| Compound | Space group | System | experimental value | Method | Atomic volume [Å³/atom] |
|---|---|---|---|---|---|
| chalcopyrite copper gallium diselenide | - | at 4 GPa | CuGaSe2 (I-42d) at ambient pressure: volume = 21.76 Å³/atom (293 K, diffraction) | DFT (r2SCAN) | 21 |
| monoclinic Sr2HfZrO6 | C2/m | - | - | SevenNet-l3i5 (machine-learned potential) | 14 |
| tetragonal CaZnO2 | P-4m2 | - | - | DFT (PBE) | 15 |
| trigonal Pt2NiCuAl5 | P3m1 | - | - | DFT (PBE) | 17 |
| GeS | P63mc | - | GeS (Pnma): volume = 20.48 Å³/atom (diffraction) | DFT (r2SCAN) | 25 |
| tetragonal HfZr3O8 | I-42m | - | - | DFT (PBE) | 11 |
| tetragonal SrSnHf2O6 | P4/mmm | - | - | PBE+U | 14 |
| monoclinic SnReTe4 | P2/m | - | - | rev-vdW-DF2 | 28 |
| Ta4GeC3 | P-43m | - | - | WC | 16 |
| L12 TiPt3 | Pm-3m | - | volume = 14.80 Å³/atom (diffraction) | PET-OMAD-S (machine-learned potential) | 15 |
| tetragonal bismuth oxychloride | - | +2% uniaxial strain along [001] | unstrained BiOCl (P4/nmm): volume = 18.49 Å³/atom (293 K, diffraction) | DFT (LDA) | 18 |
| monoclinic SnSiO4 | C2 | - | - | DFT (r2SCAN) | 18 |